DFT results

[HSE06@PBE] ordered SrHf₀.₅Zr₀.₅O₃ (No. 51): computed electronic band gap = 5.67 eV
[GLLB-SC] Sb₂SSeTe (No. 160): computed electronic band gap = 0.87 eV
[HSE06@PBE] Cs₂NaInCl₆ (No. 225): computed electronic band gap = 4.56 eV [measured: optical gap = 4.9 eV (powder, UV-vis absorption)]
[DFT-LDA] Zr4Hf3N7 (C2/m): computed electronic band gap = 0.00 eV
[rev-vdW-DF2] GeSn₆C₇ (No. 160): computed electronic band gap = 0.00 eV
[PBE0@PBE] ordered NaTa₀.₅Nb₀.₅O₃ (No. 123), -1.5% equibiaxial strain in (001): computed electronic band gap = 4.32 eV
[HSE06@PBE] ordered Ga₀.₅Al₁.₅O₃ (No. 155): computed electronic band gap = 6.73 eV [measured: Ga0.5Al1.5O3 (alloy, R-3c): band gap = 7.88 eV (film, XPS energy-loss onset)]
[DFT (PBE)] ordered CdTe₀.₂₅S₀.₇₅ (No. 215), +2.4% uniaxial deformation along [111]: computed electronic band gap = 0.68 eV
[RPBE] MnTe (No. 119), at a pressure of 1.5 GPa: computed electronic band gap = 1.12 eV [measured: MnTe (NiAs type, P63/mmc) at ambient pressure: optical gap = 1.3 eV (bulk, p-d transition)]
[TPSS] Ta2O5 (Pmm2), +3% biaxial strain in the (100) plane: computed electronic band gap = 1.92 eV [measured: unstrained Ta2O5 (phase not stated): band gap = 4.0 eV]
[DFT (PBE)] antifluorite Li₂Te, -4.5% strain along [001], no Poisson relaxation: computed electronic band gap = 2.18 eV
[DFT (PBEsol)] HfW₂MoN₄ (No. 187), +1% uniaxial deformation along [0001]: computed electronic band gap = 0.00 eV